Simulation summary

r2SCAN run on Mo4SiP3 (P-6m2) finished: volume = 14.5 Å³ per atom
r2SCANh run on Rb2LiLuCl6 (Fm-3m, cubic) finished: magnetic moment = 0.00 μB per atom
PBE run on strontium thioindate (Cccm, orthorhombic) finished: formation energy = -1.05 eV per atom
r2SCAN+rVV10 run on KIn4Cl5 (Immm) finished: volume = 31.3 Å³ per atom
r2SCAN run on La2ReO5 (I4/m, tetragonal) finished: bulk modulus = 145 GPa
r2SCAN+rVV10 run on RuV2Cl6 (R-3, rhombohedral) finished: formation energy = -1.38 eV per atom
r2SCAN run on iridium disulphide (C2/m, monoclinic) finished: volume = 17.0 Å³ per atom; vs measured: IrS2 (Pnma): volume = 16.54 Å³/atom (diffraction)
r2SCAN run on Li4IrO4 (P2/m, monoclinic) (remark: the magnetic order is undecided) finished: largest atomic moment = 0.44 μB, magnetisation = 0.00 T, size of the spin polarisation at Fermi level = 0.0 %, lead of parallel spins over the best other order = -3 meV per magnetic atom